At the rev-vdW-DF2 level, orthorhombic germanium monosulfide (Pnma, No. 62) (+1% equibiaxial strain in (100)) shows an atomic volume of 21.1 Å3/atom. Experiment gives unstrained GeS (Pnma) a volume of 20.48 Å³/atom (diffraction).
At the PBE level, Er₄V₄In₇ (I4/mmm, No. 139) shows an atomic volume of 23.0 Å3/atom.
According to SCAN, ordered Sc₀.₅Al₀.₅N (P4/mmm, No. 123) has an atomic volume of 10.0 Å3/atom.
According to r2SCAN, α-cobalt sulfate has an atomic volume of 11.1 Å3/atom. Experimentally, CoSO4 (Pnma) has a volume of 11.45 Å³/atom (diffraction).
At the GFN1-xTB (tight binding) level, Ga₂AlAs₃ (P3m1, No. 156) (+2.4% equibiaxial strain in (0001)) shows an atomic volume of 24.1 Å3/atom.
According to PBEsol, Li₁₂Mn₄SO₁₁ (Amm2, No. 38) (remark: not the ground state) has an atomic volume of 10.5 Å3/atom.
At the SevenNet-0 (machine-learned potential) level, Pb2TiHfO6 (Pmm2) shows an atomic volume of 14.0 Å3/atom.
According to MACE-MPA-0 (machine-learned potential), Ag₉In₂Ga (P2/m, No. 10) (remark: doubtful) has an atomic volume of 18.6 Å3/atom.
According to LDA, GeVCSn (R3m, No. 160) (at a pressure of 8 GPa) has an atomic volume of 15.6 Å3/atom.
At the SevenNet-0 (machine-learned potential) level, CrNi₃Tl₂Se₄ (P-4m2, No. 115) (uniaxial strain ∥ [001]: -1%) (remark: doubtful: it relaxed to a cell whose proportions differ from the given one's by over 8%) shows an atomic volume of 20.5 Å3/atom.
At the PET-OMat-S (machine-learned potential) level, Fe₂PtNi (Pmmm, No. 47) shows an atomic volume of 12.7 Å3/atom.
At the LDA level, Bi2Te (P-3m1) shows an atomic volume of 33.2 Å3/atom.
According to r2SCAN, AuCu3-type ScIn₃ (Pm-3m, No. 221) (uniaxial strain ∥ [111]: -3.6%) has an atomic volume of 22.3 Å3/atom. As measured, unstrained ScIn3 (Pm-3m) has a volume of 22.18 Å³/atom (diffraction).
According to PBE+D3(BJ), ordered Mo₀.₂₅W₀.₇₅S₂ (Imm2, No. 44) (-0.8% equibiaxial strain in (001)) has an atomic volume of 17.1 Å3/atom.
At the PBEsol level, Ga₆NAs₅ (P3m1, No. 156) shows an atomic volume of 20.8 Å3/atom.
At the PET-MAD-S 1.6 (machine-learned potential) level, wurtzite GaP (P63mc) shows an atomic volume of 20.2 Å3/atom. In the lab, GaP (F-43m) shows a volume of 20.24 Å³/atom (diffraction).
At the PBE+D3(BJ) level, TiSnS2Se2 (P2/m) (-1% biaxial strain in the (100) plane) shows an atomic volume of 21.8 Å3/atom.
At the non-SCC DFTB (tight binding) level, β-quartz silica (-2% equibiaxial strain in (0001)) shows an atomic volume of 12.8 Å3/atom. As measured, unstrained SiO2 (P6222) has a volume of 13.23 Å³/atom (diffraction).
At the PBEsol level, ordered AlP₀.₅Sb₀.₅ (R3m, No. 160) (+0.8% equibiaxial strain in (0001)) shows an atomic volume of 24.9 Å3/atom.
According to EAM (force field), Ni₂Cu (Fm-3m, No. 225) (at a pressure of 20 GPa) has an atomic volume of 11.8 Å3/atom.
According to PBE+U, NaAg₂MnF₆ (P2₁/c, No. 14) has an atomic volume of 14.2 Å3/atom.
At the PBE level, KScCd₂F₈ (Cm, No. 8) shows an atomic volume of 19.3 Å3/atom.
At the PBEsol level, RuIrGe (P63/mmc) shows an atomic volume of 13.9 Å3/atom.
According to PBE, CdZn₂Se₃ (P3m1, No. 156) (uniaxial strain ∥ [11-20]: +0.5%) has an atomic volume of 25.6 Å3/atom.
According to PET-OMat-S (machine-learned potential), CoNiGeSi (P2₁, No. 4) (-1.5% equibiaxial strain in (100)) has an atomic volume of 11.8 Å3/atom.
At the PBEsol level, Si₄GeC₂Sn (Cm, No. 8) shows an atomic volume of 16.4 Å3/atom.
At the PBEsol level, Nd₂CuS₄ (I4/mmm, No. 139) shows an atomic volume of 20.1 Å3/atom.
At the SevenNet-0 (machine-learned potential) level, Nd2PdO4 (I4/mmm) shows an atomic volume of 14.6 Å3/atom.
At the PET-MAD-S 1.6 (machine-learned potential) level, rock-salt sodium bromide shows an atomic volume of 26.3 Å3/atom. As measured, it has a volume of 26.65 Å³/atom (305 K, diffraction).
At the PBE level, Ti4Fe2O (C2/m) (+0.5% biaxial strain in the (001) plane) (remark: doubtful) shows an atomic volume of 13.4 Å3/atom. Measurements on unstrained Ti4Fe2O (Fd-3m) find a volume of 12.82 Å³/atom (diffraction).
At the LDA level, zirconium monosulfide (ZrS) (P4/nmm, No. 129) shows an atomic volume of 17.0 Å3/atom. In experiments on it, the volume is 19.88 Å³/atom (diffraction).
According to r2SCAN+D3(BJ), antifluorite lithium telluride has an atomic volume of 22.5 Å3/atom. As measured, it has a volume of 22.93 Å³/atom (diffraction).